Computed values

| Crystal | Space group | System | Functional | Remark | Ionization potential (IP) [eV] | observed |
|---|---|---|---|---|---|---|
| Mg3H2Cl4 | - | slab cut parallel to the (100) plane, ~7 Å thick, indexed on the ordered crystal's axes, outermost Cl replaced by Br | DFT (PBE) | - | 7.25 | - |
| Bi2Te3 | R-3m | 2D sheet, 1L | HSE06 hybrid DFT | - | 5.75 | Bi2Te3 (R-3m): ionisation energy = 5.3 eV (photoemission threshold) |
| ordered Bi2S1.5Te1.5 | Cm | 2D sheet, 1L | r2SCAN+rVV10 | doubtful | 5.58 | - |
| MnP2GeSe6 | C2 | 2D sheet, 1L | rev-vdW-DF2 | - | 5.23 | - |
| ordered In0.5Ga0.5S | R3m | 2D sheet, 2 layers thick | HSE06@PBE | doubtful | 6.82 | - |
| AlIn4GaTe3Se3 | - | 2D sheet | DFT (PBEsol) | doubtful | 5.56 | - |
| wurtzite GaN | - | (10-10) slab, 8.4-Å-thick slab | HSE06@PBE | - | 6.52 | GaN (P63mc): ionisation energy = 7.5 eV (p-type; sum of electron affinity and band gap) |
| In5GaSe6 | - | 2D sheet | r2SCAN meta-GGA | doubtful | 6.18 | - |
| rutile (TiO2) | - | (001) slab, 11.7-Å-thick slab | DFT-LDA | - | 6.43 | ionisation energy = 7.36 eV (single crystal, (001) face, photoelectron spectroscopy) |
| HfZrO4 | Pmmn | (100) surface, 5.4 Å film | PBE0@PBE | - | 6.22 | - |
| MgZr2O5 | Cmcm | (001) surface, 15.6 Å film | DFT (PBE) | - | 5.38 | - |
| zabuyelite (Li2CO3) | - | (001) slab, 5.8-Å-thick slab | r2SCAN meta-GGA | - | 6.32 | - |